compound; space group; case; theory; remark; result; measured
L10 VIr; P4/mmm; Al substituting for V, 1 in 16; HSE; -; density of states within about 0.4 eV of the Fermi energy 0.686 states/eV per atom; -
Ba₂CN₂Br₂; C2/m, #12; -; r²SCAN; -; average electron effective mass 0.44 m_e; -
LiBi₃O₄At₂ (110) surface; Amm2, #38; slab thickness = 7.9 Å; HSE; -; calculated minimum direct energy gap 1.801 eV; -
stishovite (SiO₂); P4₂/mnm, #136; sodium incorporated on the silicon sublattice (Na_Si), Na doping level: 6.25%; LMBJ; -; "calculated widest DOS gap near the Fermi level E_F 5.439 eV; calculated HOMO-LUMO gap 0.000 eV"; undoped SiO2 (P42/mnm): optical gap 8.75 eV (single crystal, 290 K, optical absorption threshold)
ZrSSe; P6₃mc, #186; chlorine incorporated on the sulfur sublattice (Cl_S), 1/8 substitution; PET-OMat-S+D3(BJ) (machine-learned potential); -; substitution energy -0.52 eV; -
Pd₉Cu₂Bi; P4/mmm, #123; neutral vacancy on the palladium sublattice (V_Pd) (site 2 of 4), 24-atom simulation cell, with respect to the elemental phases; rev-vdW-DF2; doubtful: it includes the strain energy of another functional's geometry; energy of formation 1.23 eV; -
4H-SnS₂; -; tellurium incorporated on the sulfur sublattice (Te_S) (site 2 of 2), 1/16 substitution; LDA; doubtful: it includes the strain energy of another functional's geometry; substitution energy 0.98 eV; -
ordered SnS₀.₅Se₁.₅; P2/m, #10; isolated sheet, 1L; rev-vdW-DF2; -; E_f -0.30 eV atom⁻¹; -
Ga₂NP; Cm, #8; neutral vacancy on the gallium sublattice (V_Ga) (site 1 of 4), 32-atom simulation cell, with respect to the elemental phases; GGA-PBEsol; -; energy of formation 2.40 eV; -
Zr₃Co₃ZnHg₂; Amm2, #38; -; r²SCAN; doubtful; B_0 123 GPa; -
AgCu; P4/nmm; -; PET-OMAD-S (machine-learned potential); -; cell volume per atom 14.0 A^3/atom; -
NiSiO₃ (001) surface; C2/c, #15; slab thickness = 9.7 Å; GGA-PBEsol; -; net spin moment 0.40 μ_B/atom; -
W2N3; P63/mmc; sheet, 3 layers; LDA; -; calculated bandgap energy 0.00 eV; -
BaSr3Cu2; C2/m; -; HSE; -; density of states within about 0.4 eV of the Fermi energy 0.737 states/eV per atom; -
Hf₂Si; I4/mcm, #140; sodium incorporated on the hafnium sublattice (Na_Hf), 1/16 substitution; LDA; -; density of states within about 0.4 eV of the Fermi energy 0.638 states/eV per atom; -
NaCuF3; Pnma; (001) surface, 8.1 Å film; HSE; -; "average nearest-neighbor distance ⟨d_NN⟩ 1.968 Å; film thickness (nucleus to nucleus) 6.998 Å; closest atom–atom distance 1.849 Å"; -